Sc3GaAl2N6 (P-3m1, #164); PBEsol; elastic constant C13: 98.68 GPa; elastic constant C33: 481.4 GPa; elastic constant C44: 118.4 GPa; Poisson's ratio (Hill average): 0.246; longitudinal speed of sound in a polycrystal: 9.318 km/s; transverse speed of sound in a polycrystal: 5.410 km/s
ZrTaNbSi6 (P2); PBEsol; phonon-limited resistivity at 300 K: 15.6 μΩ cm
CsSrInCl6 (P312, #149); optB88-vdW (remark: without LO-TO splitting); highest zone-center phonon frequency: 250 cm-1
CaGaInS4 (P4/nbm, #125); SevenNet-0 (machine-learned potential); elastic constant C44: 10.21 GPa; Poisson's ratio (Hill average): 0.385; longitudinal speed of sound in a polycrystal: 3.643 km/s; transverse speed of sound in a polycrystal: 1.576 km/s; elastic Debye temperature: 184.3 K
BaRh2Sb (R-3m, #166); PBEsol; lowest optical phonon at the zone centre (negative if imaginary): 57.39 cm⁻¹; resistivity from phonons at 300 K (in the basal plane): 20.34 μΩ cm; resistivity from phonons at 300 K (along c): 118.7 μΩ cm; electron-phonon coupling constant λ: 0.294; electrons' mean free path at 300 K: 7.684 nm
NaSrGaF6 (P312, #149); r2SCAN; lowest optical phonon at the zone centre (negative if imaginary): 48.54 cm⁻¹
marcasite FeS2 (Pnnm), at 4 GPa; r2SCAN; shear modulus (Hill average): 144.0 GPa; Young's modulus (Hill average): 339.0 GPa; Poisson's ratio (Hill average): 0.177; longitudinal speed of sound in a polycrystal: 8.526 km/s; transverse speed of sound in a polycrystal: 5.340 km/s; vs measured: FeS2 (Pa-3) at ambient pressure: transverse speed of sound = 5.01 km/s (from the shear modulus and density); FeS2 (pyrite, Pa-3) at ambient pressure: shear modulus = 125.7 GPa (298 K, isotropic average), Young's modulus = 286.8 GPa (298 K, average value), Poisson's ratio = 0.15 (isotropic polycrystalline average), longitudinal speed of sound = 8.1 km/s (isotropic polycrystalline average)
T2-MgAl2C2; r2SCAN; lattice constant a: 3.370 Å; lattice constant c: 5.772 Å; density: 2.993 g/cm³; mean distance to the nearest neighbour: 2.099 Å; mean distance from Mg to its 12 nearest neighbours: 2.650 Å; vs measured: a = 3.377, c = 5.817 Å (298 K, diffraction)
Li2TlSbO4 (I-42m, #121); r2SCAN+D4; lowest optical phonon at the zone centre (negative if imaginary): 73.99 cm⁻¹; mean electronic relative permittivity: 4.316; long-wavelength refractive index (mean over directions): 2.078; birefringence (extraordinary less ordinary index): -0.039
Ge2N2O (Cmc2_1, #36); SevenNet-0 (machine-learned potential); formation energy: -0.59 eV/atom
SnSb2S2Te2 (R3m, #160); LDA; formation energy: -0.25 eV/atom
In2BP3 (I-4m2, #119), -3% strain applied along the [001] axis; r2SCAN (remark: without LO-TO splitting); highest zone-center phonon frequency: 614 cm-1
ZrTaMo2 (Fm-3m, #225); M06-SX; volume: 17.7 Å³/atom
FeCdSn2SbAs3 (Cm); PET-OMat-S (machine-learned potential) (remark: not the ground state); volume: 28.7 Å³/atom
Hf5TiS6 (P-62m, #189); AM05; density of states within about 0.4 eV of the Fermi level: 0.166 states/eV per atom
β-digallium triselenide; PBEsol; lowest optical phonon at the zone centre (negative if imaginary): 51.19 cm⁻¹
Cd3Se2Te (Pmm2, #25), at the lattice parameters of Hg3Se2Te; r2SCAN; calculated smallest direct gap: 0.804 eV
MgInAlO4 (R3m), +2% uniaxial strain along [0001]; r2SCAN; volume: 11.2 Å³/atom
PdCu2In (P4/mmm, #123); PBEsol; lowest optical phonon at the zone centre (negative if imaginary): 116.5 cm⁻¹
InGa2AlP4 (P-4m2), +1% biaxial strain in the (001) plane; r2SCAN+D3(BJ); volume: 21.5 Å³/atom
Sr2IrPtGe6 (Amm2, #38); PET-MAD-S 1.6 (machine-learned potential); transverse speed of sound in a polycrystal: 2.060 km/s; elastic Debye temperature: 251.0 K
SrCaCl2 (R-3m, #166); LDA; formation energy: -1.92 eV/atom
Mg3HgTe4 (Pm, #6); r2SCAN (remark: without LO-TO splitting); highest zone-center phonon frequency: 268 cm-1
Hf2S4Br3Cl (P1, #1); HISS (remark: doubtful: it includes the strain energy of another functional's geometry); energy of mixing from HfS2Br2 and HfS2Cl2 in the P-1 structure: 1.716 meV/atom
GeSi3C3Sn (Cm, #8), under biaxial strain of +0.5% in the (010) plane; HSE12s; calculated band gap: 0.57 eV
MgSnO3 (magnesium metastannate) (P2_1/m, #11), -2.4% strain applied along the [010] axis; r2SCAN; lowest optical phonon at the zone centre (negative if imaginary): 94.24 cm⁻¹
Pt3Zn2Sb (P-3m1), on the lattice of Rh3Zn2Sb; r2SCAN; density of states within about 0.2 eV of the Fermi level: 0.324 states/eV per atom; Drude plasma energy (mean over directions): 6.426 eV; Drude plasma energy (in the basal plane): 6.215 eV; Drude plasma energy (along c): 6.829 eV; resistivity times mean free path, ρλ (mean over directions): 9.938 10⁻¹⁶ Ω m²; resistivity times mean free path, ρλ (in the basal plane): 10.93 10⁻¹⁶ Ω m²
La2RuLi3 (R-3m); PBEsol; density of states within about 0.2 eV of the Fermi level: 0.674 states/eV per atom; Drude plasma energy (mean over directions): 3.313 eV; Drude plasma energy (in the basal plane): 3.114 eV; Drude plasma energy (along c): 3.679 eV; resistivity times mean free path, ρλ (mean over directions): 19.88 10⁻¹⁶ Ω m²; resistivity times mean free path, ρλ (in the basal plane): 21.14 10⁻¹⁶ Ω m²
Ti3AlC2N2 (P3m1, #156); PBEsol; density of states within about 0.2 eV of the Fermi level: 0.309 states/eV per atom; shear modulus (Hill average): 82.76 GPa; Young's modulus (Hill average): 219.9 GPa; elastic constant C11: 281.8 GPa; elastic constant C12: 217.8 GPa; elastic constant C13: 116.7 GPa
CdIn2Se4 (P-42m); DD-r2SCANH; calculated band gap: 2.10 eV; vs measured: band gap = 1.55 eV (α, indirect, photoconductivity)
TiSi2Se6 (P-31m); MACE-MPA-0 (machine-learned potential); elastic constant C44: 30.40 GPa; Poisson's ratio (Hill average): 0.329; longitudinal speed of sound in a polycrystal: 4.679 km/s; transverse speed of sound in a polycrystal: 2.365 km/s; elastic Debye temperature: 285.8 K
LiHfPtIn (F-43m, #216); TASK; mean electron effective mass: 1.11 m_e